| crystal | space group | case | theory | remark | result | experimental value |
|---|---|---|---|---|---|---|
| Mg4ZnCd3Te8 | R3m | - | PET-OMat-S (machine-learned potential) | - | shear modulus (Hill average) 12.80 GPa; Young's modulus (Hill average) 34.21 GPa; elastic constant C11 55.55 GPa; elastic constant C12 26.33 GPa; elastic constant C13 22.65 GPa; elastic constant C33 58.53 GPa | - |
| orthorhombic ordered Zr0.5Ti0.5O2(100) | Pmma | thickness t = 3.9 Å | PBEsol | - | surface energy 0.7 J/m² | - |
| rhombohedral ordered Mg0.5Cd0.25Zn0.25S | R3m | chlorine-on-sulfur substitution (ClS) (next to 3 Mg and 1 Zn), 1/16 substitution | PBEsol | doubtful: the moment doesn't fit the electron count, so bands are partly filled on this k-mesh | net spin moment of the cell 0.586 μB; largest spin moment on one atom 0.085 μB | - |
| monoclinic PtIrSi2 | P21/m | - | PBE | - | volume 15 Å³ per atom | - |
| vacancy-ordered double perovskite SnCs2Cl6(110) | Fm-3m | thickness t = 11.0 Å | r2SCAN | - | electron affinity 4.2 eV | - |
| BiNb2Ge2Sb | P4mm | - | r2SCAN | - | calculated band gap 0.0 eV | - |
| ScInGa2O6 | P3m1 | neutral O vacancy (next to 4 Ga), 30-atom cell, from the pure elements | PBEsol | - | formation energy 4.7 eV | - |
| ZrO2 | - | (100)-oriented film, thickness: approx. 9 Å | HSE03 | - | ionization potential 5.9 eV | - |
| cubic diamond (C) | - | (110) facet, d_slab = 7.5 Å, hydrogen termination | PBE | - | electron affinity 1.0 eV | - |
| orthorhombic SrSi2 | Pnma | neutral strontium-site vacancy (VSr) (9-fold site), 24-atom simulation cell | HSE06 | - | calculated widest gap near the Fermi level 0.490 eV; calculated gap between filled and empty levels 0.000 eV | undoped SrSi2 (P4132): band gap = 0.04 eV (infrared optical conductivity) |
| cubic KCsO(110) | F-43m | thickness t = 11.7 Å | PBE+D3(BJ) | doubtful: it includes the strain energy of another functional's geometry | surface energy 0.2 J/m² | - |
| LaSc2RuO6 | R3 | Ge substituting for Ru, 1 in 4 | PBEsol | - | substitution energy -2.4 eV | - |
| rhombohedral Si2CGe(11-20) | R3m | thickness t = 6.9 Å | optB86b-vdW | - | work function 4.6 eV | - |
| tetragonal ordered SrZr0.5Ti0.5O3 | I4/m | calcium-on-strontium substitution (CaSr), 1/6 substitution | r2SCAN | - | lattice constant a 5.627 Å; lattice constant c 8.105 Å; mean distance from the doped site to its 12 nearest neighbours 2.819 Å; change in volume per atom -0.949 % | - |
| PdIn2 | - | (010) film, about 7 Å thick ({100} on the underlying tetragonal axes), with Ga for the outermost In | WC | - | work function 4.4 eV | - |
| orthorhombic ordered Sn0.25Si0.25Ge0.5O2 | Imm2 | - | MACE-MPA-0+D3(BJ) (machine-learned potential) | - | transverse speed of sound in a polycrystal 4.605 km/s; elastic Debye temperature 712.1 K | - |
| orthorhombic PdLi2O2 | Immm | nitrogen-on-oxygen substitution (NO), x_N = 10% | LDA | - | net spin moment of the cell 0.999 μB; largest spin moment on one atom 0.332 μB | - |
| stishovite (SiO2) | P42/mnm | neutral Si vacancy, 24-atom cell | r2SCAN | doubtful: the moment doesn't fit the electron count, so bands are partly filled on this k-mesh | calculated widest gap near the Fermi level 6.359 eV; calculated gap between filled and empty levels 0.000 eV | undoped SiO2 (P42/mnm): optical gap = 8.75 eV (single crystal, 290 K, optical absorption threshold) |
| BiSbSe2Te | - | neutral Se vacancy (next to 1 Bi and 2 Sb) in a sheet, 20-atom cell, from the pure elements | PBE | doubtful: it includes the strain energy of another functional's geometry | formation energy 1.3 eV | - |
| tetragonal Ni3Pt3Fe2 | P-4m2 | neutral iron-site vacancy (VFe) (next to 4 Ni and 8 Pt), 32 atoms per supercell, pure elements as reference | PBE | - | formation energy 1.1 eV | - |
| rhombohedral CdPb3Se2Te2 | R-3m | neutral selenium-on-lead antisite defect (SePb) (next to 6 Se), 32-atom simulation cell | LDA | - | calculated widest gap near the Fermi level 0.224 eV; calculated gap between filled and empty levels 0.224 eV | - |
| rhombohedral TaS2 | R-3m | 2D form, 3-layer | PBE | - | density of states within about 0.2 eV of the Fermi level 0.481 states/eV per atom | - |
| orthorhombic ordered VTa0.5Nb0.5S4 | Immm | - | MACE-MPA-0 (machine-learned potential) | - | volume 19 Å³ per atom | - |
| SnCdTe2 | R-3m | neutral Sn interstitial, 28-atom cell, from the pure elements | optB88-vdW | - | formation energy 1.4 eV | - |